First-principles data

GeSi₈Sn (space group Imm2) was studied in PBE0, where its calculated E_gap equals 1.51 eV.

In₂SnZr₅ (space group I4/mmm) was studied in OFR2, where its calculated E_gap equals 0.00 eV.

Within HSE06, Pt₂Se₅TeTi (space group Cm) (remark: doubtful: it includes the strain energy of another functional's geometry) is found to have a formation energy of -0.63 eV per atom.

CoBiO3 (space group Pm-3m) was studied in SCAN+rVV10, where its max. atomic spin moment ms equals 0.000 Bohr magnetons. When CoBiO3 (tetragonal, P4mm) is measured, the ordered moment is 3.24 μB (for Co).

PtV (space group Pm-3m) was studied in GAM, where its cell volume per atom equals 15.6 Å^3/atom. Measurements on PtV (P4/mmm) find a volume of 14.08 Å³/atom (diffraction).

MoS₄Ta (space group P-6m2) was studied in LDA, where its formation energy equals -1.16 eV per atom.

Within r2SCAN, Mo₃Ni₂O₈ (space group P6₃mc) (+2% [0001] uniaxial strain) (remark: doubtful: a label or description may not fit the structure that was computed) is found to have a lattice parameter a of 5.729 Å, a unit-cell edge length c of 10.32 Å, a ρ of 6.037 g/cm³, a mean distance to the closest neighbouring atom of 1.958 Å, a shortest Mo–neighbor distance in the first coordination shell of 2.000 Å and a longest center-to-vertex distance in the Mo coordination polyhedron of 2.069 Å. Experiment gives unstrained Mo3Ni2O8 (P63mc) a = 5.747, c = 9.863 Å (15 K, neutron powder diffraction).

Within HSE06+D3(BJ), C12H9NOS2 (space group P21/c) (remark: doubtful: the cell isn't fully relaxed) is found to have a frequency of the lowest Γ-point optical mode (negative values denote imaginary frequencies) of 19.25 1/cm.